Formula	Space group	Case	Method	Remark	Result	observed
ordered Ga₀.₅Al₀.₅As	Pmc2₁, no. 26	-	PBE	-	crystallographic density Dx 4.304 g/cm³; mean nearest-neighbour distance 2.483 angstrom	-
ordered Ga₀.₅Al₀.₅N	P3m1, no. 156	biaxial ε∥ = -1.5%, (0001) plane	PBE	-	lattice constant a 3.125 angstrom; c lattice constant 15.52 angstrom; crystallographic density Dx 4.733 g/cm³; mean nearest-neighbour distance 1.915 angstrom; shortest Al–neighbor distance in the first coordination shell 1.901 angstrom; largest Al–ligand distance in the first coordination shell 1.906 angstrom	-
Ca₂ClF₃	R3m, no. 160	-	PBEsol	without LO-TO splitting	highest-frequency Γ mode without LO–TO splitting 374 cm⁻¹	-
Ba₂O₆SbTa	P4/mmm, no. 123	-	MACE-MPA-0 (machine-learned potential)	-	V/N 16 Å³/atom	-
ordered Sn₀.₅Ge₀.₅S	R3m, no. 160	-	GW (G0W0 from PBE)	doubtful	calculated VBM–CBM gap 0.4 eV	-
Se₂Zr	P3̄m1, no. 164	-	SevenNet-l3i5+D3(BJ) (machine-learned potential)	-	V/N 25 Å³/atom	-
ordered Hg₀.₅Zn₀.₅Te	P4̄m2, no. 115	-1.5% uniaxial deformation along [110]	PBE+D4	-	V/N 32 Å³/atom	-
AgCuIr	P3m1, no. 156	-	PET-OMat-S (machine-learned potential)	-	frequency of the lowest Γ-point optical mode (negative values denote imaginary frequencies) 65.33 cm⁻¹	-
Ba₂LaO₆Sb	R3̄, no. 148	sheared by +2.25% between the [11̄00] and [112̄0] axes	r2SCAN	-	mean nearest-neighbour distance 2.192 angstrom; shortest La–neighbor distance in the first coordination shell 2.351 angstrom; largest La–ligand distance in the first coordination shell 2.371 angstrom	-
ZrTi3Te4P2	-	sheet, +3% biaxial strain in its plane	PW91	-	E_vac − EF 5.0 eV	-
PbSe	P6₃/mmc, no. 194	-	PBEsol	-	hole effective mass mh* harmonically averaged over directions 0.249 m_0	PbSe (Fm-3m): hole mass = 0.34 m_e (300 K)
AlInPSb	R3m, no. 160	biaxial ε∥ = +3%, (0001) plane	LDA	-	average DOS within approximately ±0.2 eV of the Fermi level 0.050 states/eV per atom; elastic strain energy 16.30 meV atom⁻¹; mean in-plane stress σ∥ (positive = tensile) 3.199 GPa	-
GeNi₃PdSi₃	Pm, no. 6	-	PBE	-	formation enthalpy -0.4 eV per atom	-
ZrTi3NbN5	I4mm	+1.2% biaxial strain in the (001) plane	rev-vdW-DF2	-	average DOS within approximately ±0.2 eV of the Fermi level 0.415 states/eV per atom; elastic strain energy 5.991 meV atom⁻¹; mean in-plane stress σ∥ (positive = tensile) 7.352 GPa	-
Ni4SeTe3	P4mm	-	PBE	doubtful: it includes the strain energy of another functional's geometry	formation enthalpy -0.2 eV per atom	-
h-BN	-	-1.5% uniaxial deformation along [11̄00]	rev-vdW-DF2	-	V/N 9 Å³/atom	unstrained BN (P63/mmc): volume = 9.04 Å³/atom (diffraction)
Al₂Zn	P3̄m1, no. 164	biaxial ε∥ = -3%, (0001) plane	PBE	doubtful: the k-mesh, or the interpolation on it, may be too coarse	c lattice constant 7.150 angstrom; crystallographic density Dx 4.261 g/cm³; largest Zn–ligand distance in the first coordination shell 2.852 angstrom; out-of-plane strain normal to (0001) 2.272 %	-
Mg4CePtAg2	R-3m	-1.5% uniaxial strain along [11-20]	PBEsol	-	spin polarization near the Fermi level 62.99 %; highest spin magnetic moment among all atomic sites 0.788 μB; elastic strain energy 0.882 meV atom⁻¹; uniaxial stress (tension positive) -0.800 GPa	-
ordered Hf₀.₅Ti₀.₅O₂	C2/m, no. 12	-	PET-MAD-S 1.6 (machine-learned potential)	-	V/N 13 Å³/atom	-
Hf₂N₂O	Cmc2₁, no. 36	in the unit cell of Ti₂N₂O	PBEsol	-	VRH shear modulus G 34.42 GPa; VRH-averaged elastic modulus E 96.64 GPa; Poisson's ratio (Hill) 0.404; polycrystalline P-wave velocity 5.110 km s⁻¹; transverse sound velocity vt of the polycrystalline aggregate 2.050 km s⁻¹; θD^el 272.9 K	-
BrCl₅Cs₂Pb₂	I4/mmm, no. 139	-	SevenNet-0 (machine-learned potential)	-	formation enthalpy -1.6 eV per atom	-
Al₃C₅Zr₃	P6₃/mmc, no. 194	-1.5% uniaxial deformation along [11̄00]	revPBE	-	average DOS within approximately ±0.4 eV of the Fermi level 0.094 states/eV per atom	-
Zn2STe	P-4m2	-2.25% biaxial strain in the (110) plane	Stillinger-Weber (force field)	-	frequency of the lowest Γ-point optical mode (negative values denote imaginary frequencies) 120.7 cm⁻¹	-
MgS₆Se₂Zn₇	P3m1, no. 156	under biaxial strain of +3% in the (0001) plane, other dimensions fixed	HSE06	-	calculated minimum direct energy gap 2.615 eV	-
MgZn2O3	P3m1	-	PBE	-	CBM effective mass 0.23 m_0	-
CNTi₂	P4/mmm, no. 123	+1.6% uniaxial deformation along [100]	PET-MAD-S 1.6 (machine-learned potential)	-	frequency of the lowest Γ-point optical mode (negative values denote imaginary frequencies) 249.4 cm⁻¹	-
TaVC2	P-6m2	-	WC	-	calculated VBM–CBM gap 0.0 eV	-
MgS₂	C2/m, no. 12	-	PBEsol	-	V/N 20 Å³/atom	-
AlGa₅N₆	Cm, no. 8	-	GFN1-xTB (tight binding)	-	B0 98 GPa	-
NiPtW₂	C2/m, no. 12	-	PBE	-	crystallographic density Dx 17.44 g/cm³; mean nearest-neighbour distance 2.686 angstrom; lattice constant a 9.220 angstrom; length of lattice vector b 2.847 angstrom; c lattice constant 4.595 angstrom; interaxial angle β in the conventional cell 101.0 deg	-
Ga₄S₂SeTe	-	2D form, in-plane εxx = εyy = +2%	PBEsol	doubtful	EA 4.5 eV	-
Cu2CdSn	P-6m2	-1.2% biaxial strain in the (11-20) plane	PBEsol	-	average DOS within approximately ±0.2 eV of the Fermi level 0.433 states/eV per atom; ⟨vF⟩ 9.930 10⁵ m/s; mean in-plane stress σ∥ (positive = tensile) -0.849 GPa	-